- hexagonal MgFe₆In₆ in P6/mmm, No. 191: PBE formation energy from the elements 0.1 eV atom⁻¹
- monoclinic ordered Cd₀.₅Zn₀.₅Se₀.₇₅Te₀.₂₅ in Cm, No. 8: rev-vdW-DF2 theoretical VBM–CBM gap 0.2 eV
- matlockite-type SrFCl, -1.2% biaxial strain in the (001) plane: PET-MAD-S 1.6 (machine-learned potential) volume 20 Å³/atom; vs expt.: unstrained SrFCl (P4/nmm): volume 19.74 Å³/atom (diffraction)
- GeSe (germanium selenide), freestanding sheet, +1% biaxial strain in its plane: PW91 wavenumber of the lowest-lying optical phonon at the Brillouin zone centre (negative if imaginary) 68.84 cm-1
- tetragonal ordered Rb₀.₅Li₀.₅PbCl₃ in P4/mmm, No. 123, on the lattice of CsLiPb2Cl6: LDA ⟨dNN⟩ 2.973 Å, average nearest-neighbor distance at the 12-coordinate Rb site 3.915 Å
- orthorhombic ordered Hf₀.₂₅Zr₀.₂₅Ti₀.₅Si in Pmmm, No. 47, at 20 GPa: r2SCAN lattice parameter a 3.655 Å, cell length b 4.155 Å, cell length c 7.469 Å, density ρ 6.993 g/cm^3, ⟨dNN⟩ 2.577 Å, minimum first-shell coordination distance d_min of Ti 2.541 Å
- tetragonal ordered CoGa₀.₅Al₀.₅ in P4/mmm, No. 123, +1.6% biaxial strain in the (100) plane: optB88-vdW electronic density of states near the Fermi level (within about 0.2 eV) 0.576 states/eV per atom, mean magnitude of the group velocity on the Fermi surface 2.473 10⁵ m/s, E_strained − E_unstrained 4.111 meV per atom, mean in-plane stress (negative in compression) 3.676 GPa
- orthorhombic CoPdGeSi in Pmn2₁, No. 31, on the lattice of CoNiGeSi: LDA electronic density of states near the Fermi level (within about 0.2 eV) 0.256 states/eV per atom
- CdZn2S3 in Imm2, +0.5% biaxial strain in the (100) plane: HSE06@PBE theoretical VBM–CBM gap 2.5 eV
- tetragonal Ca₂CuAsO₄ in P4/mmm, No. 123: PBE density ρ 4.529 g/cm^3, ⟨dNN⟩ 2.135 Å, lattice parameter a 4.020 Å, cell length c 6.412 Å, average nearest-neighbor distance at the 4-coordinate As site 2.010 Å
- trigonal Al₂GaP₂As in P3m1, No. 156, +3% biaxial strain in the (10-10) plane: LDA electron band mass 0.39 m_0
- monoclinic ordered Sc₀.₂₅In₀.₂₅Al₀.₂₅Ga₀.₂₅N in P2/m, No. 10: PBEsol volume 10 Å³/atom
- rhombohedral ordered ZnSe₀.₅Te₀.₅ in R3m, No. 160, +2% uniaxial strain along [0001]: LDA volume 25 Å³/atom
- alpha-Ga2O3 in R-3c, -1.5% biaxial strain in the (11-20) plane, other dimensions held: PBE theoretical lowest direct band-gap energy E_dir 2.870 eV; vs expt.: unstrained Ga2O3 (α (corundum), R-3c): smallest direct gap 5.3 eV
- tetragonal Ga₂AlNSb₂ in I4̄m2, No. 119, -1% biaxial strain in the (110) plane: PBE lattice strain Δd/d0 of the (110) planes 1.164 %
- triclinic Mn₂SbO₅ in P1̄, No. 2: PBE+U lattice parameter a 5.036 Å, cell length b 6.681 Å, cell length c 7.253 Å
- cubic Cu₂CdPb in Fm3̄m, No. 225: r2SCAN volume 18 Å³/atom
- orthorhombic AlB₃P₄ in Imm2, No. 44: GFN1-xTB (tight binding) volume 17 Å³/atom
- trigonal Cs₃BiSbBr₉ in P3m1, No. 156, +2.4% uniaxial strain along [1-100]: PET-OMAD-S (machine-learned potential) volume 38 Å³/atom
- tetragonal BaTi₂SnO₆ in P4/mmm, No. 123, on the lattice of SrTi2SnO6: PBEsol (remark: doubtful) electron band mass 0.59 m_0
- Ti2RuAl3 in I-4m2, -1.2% biaxial strain in the (001) plane: PBEsol electronic density of states near the Fermi level (within about 0.4 eV) 0.541 states/eV per atom, E_strained − E_unstrained 2.714 meV per atom, mean in-plane stress (negative in compression) -2.426 GPa
- ZrSi2 in Fddd, +3% biaxial strain in the (001) plane: PBEsol maximum first-shell bond length around zirconium 3.051 Å, lattice strain Δd/d0 of the (001) planes -1.071 %
- hexagonal Li₂MgSn in P6₃/mmc, No. 194: PBEsol formation energy from the elements -0.3 eV atom⁻¹
- rhombohedral KCr₁₁O₁₇ in R3m, No. 160: PBE+U theoretical band gap on the k-point mesh, which may exceed the true gap (0 if below 0.1 eV) 0.00 eV
- monoclinic ordered W₀.₁₂₅Mo₀.₈₇₅ in P2/m, No. 10: PBEsol+SOC electronic density of states near the Fermi level (within about 0.2 eV) 0.626 states/eV per atom
- tetragonal Pb₂TiSnO₆ in P4/mmm, No. 123: r2SCAN (remark: doubtful) electron band mass 0.79 m_0
- cubic Cs₂NaYF₆ (cesium sodium yttrium fluoride) in Fm3̄m, No. 225: GW (G0W0@PBE) theoretical VBM–CBM gap 10.9 eV
- orthorhombic GeF₂ (germanium difluoride) in Pnma, No. 62, +3% biaxial strain in the (010) plane: PBE+D3(BJ) volume 17 Å³/atom; vs expt.: unstrained GeF2 (P212121): volume 16.73 Å³/atom (diffraction)
- monoclinic ordered SnS₀.₂₅Se₀.₅Te₀.₂₅ in Pm, No. 6, on the lattice of Ge4SSe2Te: r2SCAN+rVV10 electronic density of states near the Fermi level (within about 0.2 eV) 0.073 states/eV per atom
- tetragonal ordered PbZr₀.₅Hf₀.₅O₃ in P4mm, No. 99, on the lattice of Pb2ZrTiO6: PBEsol theoretical lowest direct band-gap energy E_dir 2.733 eV
- TiCrPt4 in P63/mmc: PBE magnetic moment per atom 0.0 μB per atom
- Ga4Se3S in P3m1, -3.6% biaxial strain in the (0001) plane, other dimensions held: PBE+D3(BJ) wavenumber of the lowest-lying optical phonon at the Brillouin zone centre (negative if imaginary) 24.01 cm-1